Ta2Nb3C5 (space group P-6m2), on the lattice of Ta2Nb3N5; DFT-PBEsol; mean nearest-neighbour (NN) spacing: 2.216 Å; average C-site bond length (6 nearest neighbors): 2.217 Å
HfZr2NbO8 (space group Pmm2, no. 25), +3% uniaxial deformation along [100]; DFT-PBEsol; volume: 11 Å3/atom
2H-WTe2 (space group P63/mmc, no. 194); r2SCAN+rVV10; compression modulus: 41 GPa
Zn4SSe2Te (space group P3m1, no. 156); DFT (LDA); electron effective mass m*: 0.11 mₑ
ZnPbO2 (space group P4mm); MACE-MPA-0 (machine-learned potential); E_f: -1.2 eV/atom
Ta6NbC7 (space group Immm); DFT-r2SCAN; a: 3.154 Å; cell length b: 4.469 Å; c lattice constant: 22.10 Å; crystallographic density Dx: 13.46 g/cc; mean nearest-neighbour (NN) spacing: 2.226 Å; shortest Ta–neighbor distance in the first coordination shell: 2.218 Å
Ni (space group Fm-3m), -0.75% biaxial strain in the (001) plane; MEAM (force field); volume: 11 Å3/atom; vs observed: unstrained Ni (Fm-3m): volume 10.94 Å³/atom (293 K, diffraction)
ordered In0.5Al1.5O3 (space group C2/m, no. 12); MACE-MPA-0 (machine-learned potential); volume: 11 Å3/atom